Simulation summary

We ran rev-vdW-DF2 on the ScZrRuGa(110) surface (#99) (4.6 Å film) (remark: doubtful) and found that its density of states within about 0.2 eV of the Fermi level is 0.970 states/eV per atom.
We ran N12 on the (110) surface of TiTaMoCo (F-43m) (6.5 Å film) (remark: doubtful) and found that its density of states within about 0.2 eV of the Fermi level is 1.129 states/eV per atom.
We ran r2SCAN on Pb2Sn4S3Se3 (P2/m) and found that its theoretical gap between filled and empty levels is 0.047 eV.
When kotulskite (palladium monotelluride) is calculated with LDA (remark: doubtful: it includes the strain energy of another functional's geometry), the formation energy is -0.36 eV/atom. In experiments on it, the formation enthalpy is -37.7 kJ/mol (kotulskite, 298.15 K).
We ran SevenNet-0 (machine-learned potential) on V_{Al}× (2-fold site) in BaPd₂Al₉ (#191) (24-atom cell, from the pure elements) and found that its formation energy is 0.76 eV.
We ran mTASK on a (100) slab of Li₂PtF₆ (lithium hexafluoroplatinate(IV)) (#136) (7.0 Å film) and found that its ionization energy is 7.83 eV.
When P substituting for S (site 1 of 2) in Zn3S2Se (P63mc) (1 in 16) is calculated with r2SCAN, the substitution energy is 2.47 eV.
When As_{Sb}× in In₆PAs₃Sb₂ (#115) (24-atom cell, from the pure elements) is calculated with PET-OMat-S (machine-learned potential), the formation energy is -0.30 eV.
When Ca₃PdIn₃Ge₂ (#189) is calculated with optB88-vdW (remark: doubtful: it includes the strain energy of another functional's geometry), the formation energy is -0.63 eV/atom.
When the α-HGaO₂(010) surface (#62) (5.9 Å film) is calculated with r2SCAN+D3(BJ), the electron affinity is 4.04 eV.
When CsCuCdSeS (#12) is calculated with vdW-DF-cx+U (remark: doubtful: it includes the strain energy of another functional's geometry), the energy of mixing from CsCuCdSe2 and CsCuCdS2 in the Cmme structure is 3.772 meV/atom.
When the (110) surface of Cs2ThH2S4 (P-1) (13.1 Å film) is calculated with r2SCAN, the surface energy is 0.36 J/m2.
When Ge_{Al} in CaCu₂Al₂ (#139) (1 in 10) is calculated with r2SCAN, the lattice constant a is 4.075 Å, the lattice constant c is 10.62 Å, the mean distance from the doped site to its 4 nearest neighbours is 2.470 Å and the change in volume per atom is -0.357 %.
We ran HSE06 on Cd_{In} (site 1 of 2) in monoclinic indium vanadate (#12) (1 in 4) and found that its theoretical widest gap near the Fermi level is 2.262 eV, its theoretical gap between filled and empty levels is 2.145 eV, its net spin moment of the cell is 1 μB and its largest spin moment on one atom is 0.409 μB.
We ran LDA on Ti₃TaNb₃C₇ (#160) and found that its density of states within about 0.4 eV of the Fermi level is 0.304 states/eV per atom.
When Mo_{V} in Nb₂VAu₂ (#139) (1 in 5) is calculated with r2SCAN+rVV10, the substitution energy is -0.24 eV.
When Ta₂VO₆ (#12) is calculated with HSE06, the volume is 12.6 Å³/atom. As measured, Ta2VO6 (P42/mnm) has a volume of 11.05 Å³/atom (diffraction).
We ran r2SCAN on Sb substituting for Se in CdZn7S7Se (P3m1) (1 in 4) (remark: doubtful) and found that its theoretical widest gap near the Fermi level is 0.289 eV.
We ran SevenNet-0 (machine-learned potential) on the (100) surface of Sr2MgSb2 (Cmc21) (4.7 Å film) and found that its surface energy is 0.56 J/m2.
We ran HSE06 on the CuAlSSe(010) surface (#9) (15.3 Å film) and found that its theoretical band gap is 2.79 eV.
We ran PBEsol on Pb_{Ag} in Y₃Ag₂Al (#123) (1 in 8) and found that its substitution energy is -0.31 eV.
We ran LDA on the (110) surface of YRhPdZn (F-43m) (11.4 Å film) (remark: doubtful: it includes the strain energy of another functional's geometry) and found that its surface energy is 1.60 J/m2.
When the (100) surface of Au6Ag2Zn3 (C2/m) (4.6 Å film) is calculated with PBEsol, the work function is 4.79 eV.
When Cd_{Pd} (next to 6 Al and 7 Pd) in Pd₅Al₃ (#55) (1 in 20) is calculated with r2SCAN+SOC, the substitution energy is 1.76 eV.
When an isolated sheet of Hf₂TaS₃Te₃ is calculated with r2SCAN, the density of states within about 0.4 eV of the Fermi level is 0.403 states/eV per atom.
When K₂Cu₂GeS₄ (#13) is calculated with ωB97X, the theoretical widest gap near the Fermi level is 7.609 eV and the theoretical gap between filled and empty levels is 7.609 eV. Experimentally, K2Cu2GeS4 (monoclinic) has a band gap of 2.3 eV (single crystal).
We ran LDA on the (010) surface of Al3BP3As (Pmm2) (9.3 Å film) (remark: doubtful: it includes the strain energy of another functional's geometry) and found that its surface energy is 1.01 J/m2.
We ran PBEsol on Bi_{Hf} (site 1 of 3) in Hf₃SnO₈ (#3) (1 in 6) (remark: doubtful: the moment doesn't fit the electron count, so bands are partly filled on this k-mesh) and found that its net spin moment of the cell is 0.683 μB and its largest spin moment on one atom is 0.100 μB.
We ran HISS on a neutral Bi interstitial in FeBi2F8 (C2/m) (33-atom cell) (remark: doubtful) and found that its theoretical widest gap near the Fermi level is 1.372 eV.
When Sc_{Pt}× in ScPtAl (#62) (24-atom cell) is calculated with HSE06, the density of states within about 0.4 eV of the Fermi level is 0.430 states/eV per atom.
When SnHgSe₂ (#160) is calculated with r2SCAN+D3(BJ), the lattice constant a is 4.172 Å and the lattice constant c is 23.97 Å.
We ran HSE06 on epsilon-nickel nitride and found that its density of states within about 0.4 eV of the Fermi level is 0.375 states/eV per atom.